First-principles data

According to WC, Hf<sub>2</sub>NiCu [Amm2, #38] (biaxially strained by +1.6% in the (010) plane, cell otherwise fixed) (remark: doubtful: the average over energy may be far from the value at the Fermi level itself, and can even change the other way) has a density of states within about 0.2 eV of the Fermi level of 0.981 states/eV per atom.
According to PBEsol, TaNbMo<sub>2</sub>Ir<sub>4</sub>Si<sub>4</sub> [Pm, #6] (biaxially strained by -2.4% in the (001) plane) has a lattice constant a of 6.154 Å, a lattice constant b of 3.707 Å, a lattice constant c of 7.324 Å, a density of 13.39 g/cm³, a mean distance to the nearest neighbour of 2.439 Å and a shortest distance from Nb to its first shell of neighbours of 2.605 Å.
According to PBEsol, CaBe2Ge2-type LaIr<sub>2</sub>Si<sub>2</sub> (uniaxial strain ∥ [001]: -1%) has a lattice constant a of 4.188 Å, a lattice constant c of 9.820 Å, a density of 11.17 g/cm³, a mean distance to the nearest neighbour of 2.576 Å, a shortest distance from La to its first shell of neighbours of 3.180 Å and a longest distance from La to its first shell of neighbours of 3.271 Å. When unstrained LaIr2Si2 (P4/nmm) is measured, a = 4.187, c = 9.938 Å (powder XRD).
According to r²SCAN, LaRu3Si2 [P6/mmm] (at 8 GPa) (remark: doubtful: it relaxed to a cell whose proportions differ from the given one's by over 8%) has a density of states within about 0.2 eV of the Fermi level of 0.292 states/eV per atom.
According to LDA, trigonal K<sub>3</sub>NaCr<sub>2</sub>O<sub>8</sub> (uniaxial strain ∥ [0001]: +2%) (remark: doubtful) has a mean electron mass of 4.72 electron masses.
According to r2SCAN+D3(BJ), Pt4SSe4Te3 [Pm] (+1.2% shear strain between [010] and [001]) has a computed band gap of 0.00 eV.
According to revPBE, Rb<sub>4</sub>PCl [P-6m2, #187] has a volume of 41.8 Å³ per atom.
According to PBE, NaO<sub>4</sub>I [F-43m, #216] has an energy of formation of -0.26 eV per atom. When NaO4I (I41/a) is measured, the formation enthalpy is -429.3 kJ/mol, or -0.7416 eV/atom (298.15 K).
At the PBE level, BiMn2AsO6 [R3] shows a net moment of 0.80 μB per atom.
At the SevenNet-l3i5 (machine-learned potential) level, TaNbC [P3m1, #156] shows a bulk modulus of 236 GPa.
According to PBE, ordered Hf<sub>0.5</sub>Zr<sub>0.5</sub>O<sub>2</sub> [P-4m2, #115] (pressure: 5 GPa) has a computed band gap of 4.30 eV.
At the SevenNet-l3i5 (machine-learned potential) level, Sr<sub>2</sub>ScNbO<sub>6</sub> [P4/mmm, #123] shows a volume of 13.8 Å³ per atom.